Calculated properties

Compound  Symmetry  Case  Functional  Remark  Result  measured
scheelite-type HfSiO4  I41/a  -  TASK  -  theoretical energy gap 6.3 eV  HfSiO4 (amorphous): band gap 6.0 eV
Fe3Se4  Fd-3m  -  PBEsol+SOC  not the ground state  net magnetization 0.5 Bohr magnetons per atom  Fe3Se4 (C2/m): saturation moment per atom 0.1671 μB (powder, experimental value quoted from Tewari 2020)
Be2CdS2Se2Zn  C2  -  DFT-LDA  doubtful: it includes the strain energy of another functional's geometry  E_f -0.8 eV/atom  -
Co4PtNi  P6/mmm  at 12 GPa  EAM (force field)  -  average volume per atom 11 A^3/atom  -
CuGeHgNaSSe3  P1  -  SevenNet-0 (machine-learned potential)  -  GH 8.90 GPa; polycrystalline Young's modulus (Hill) 24.66 GPa; νH 0.386; longitudinal sound velocity vl (polycrystalline) 3.088 km s⁻¹; transverse elastic wave velocity in the polycrystal 1.330 km s⁻¹; θD^el 151.1 K  -
HfNi2Zr3  P4mm  -  r2SCAN meta-GGA  -  lowest q = 0 optical phonon frequency ν_opt (minus sign if imaginary) 55.16 1/cm  -
Zr4Cu3In  P4/mmm  -  DFT (PBEsol)  -  density 7.843 g/cm³; mean nearest-neighbour distance 2.853 angstrom; a-axis lattice constant 4.219 angstrom; length of lattice vector c 7.974 angstrom; mean distance between the copper site and the 12 closest atoms 2.909 angstrom  -
GaIn3N3Sb  Pm  -  PET-MAD-S 1.6 (machine-learned potential)  without LO-TO splitting  top zone-centre optical mode 629 1/cm  -
K2Se4TaTl  I-42m  at the lattice parameters of Rb2TlTaSe4  r2SCAN meta-GGA  without LO-TO splitting  top zone-centre optical mode 269 1/cm  -
Ba2CuAuO4  C2/m  -  AM05  -  theoretical smallest direct gap 1.000 eV  -
SrPo  Fm-3m  -  B3PW91  -  theoretical energy gap 2.7 eV  -
AlAuLiY  F-43m  -  DFT-LDA  -  lowest q = 0 optical phonon frequency ν_opt (minus sign if imaginary) 147.6 1/cm  -
Br6CsIn2Rb  Cm  -  optB86b-vdW  doubtful: it includes the strain energy of another functional's geometry  mixing energy relative to CsInBr3 and RbInBr3 in the Imm2 structure 0.664 meV per atom  -
AuInNi  Imma  -  DFT (PBEsol)  -  EPC constant λ 0.293; electron MFP at room temperature 7.216 nm  -
B2NP  R3m  -0.75% biaxial strain parallel to (0001)  GFN1-xTB (tight binding)  -  energy relative to the unstrained structure 1.555 meV per atom; average in-plane normal stress (+ tensile, − compressive) -3.800 GPa  -
Ba4PSb  P4/mmm  -  DFT (PBEsol)  -  elastic tensor component C33 55.05 GPa; elastic tensor component C44 6.83 GPa; directionally averaged bare plasma frequency 2.285 eV; ab-plane unscreened plasma frequency 2.269 eV; intraband plasma energy for polarisation parallel to the c axis 2.316 eV; direction-averaged resistivity scaling figure of merit (ρ0λ) 34.16 10⁻¹⁶ Ω m²  -
CsHF  C2/m  at 3 GPa  DD-RSH-CAM  -  theoretical smallest direct gap 10.57 eV  -
Au2AgAl  Cmmm  -  HSE03+SOC  -  theoretical energy gap 0.0 eV  -
K3LaS6Tb2  C2/m  -  CAM-B3LYP  doubtful: it includes the strain energy of another functional's geometry  mixing energy relative to KTbS2 and KLaS2 in the R-3m structure 5.147 meV per atom  -
AlGaO8Sb2  P2  -  r2SCAN+D3(BJ)  -  average electron effective mass 0.27 m_e  -
Y4Bi3Sb  Cmmm  -  r2SCAN+SOC  -  density of states within about 0.2 eV of the Fermi energy 0.129 states/eV per atom  -
As2CuIn3S2  P-4m2  at the lattice parameters of CuIn3P2S2  DFT (PBEsol)  -  lowest q = 0 optical phonon frequency ν_opt (minus sign if imaginary) 30.84 1/cm  -
Au2RhSc  P4/mmm  -  PET-OMat-S (machine-learned potential)  -  lowest q = 0 optical phonon frequency ν_opt (minus sign if imaginary) 88.76 1/cm  -
KPtO6I  P312  -  MACE-MPA-0 (machine-learned potential)  -  E_f -0.9 eV/atom  -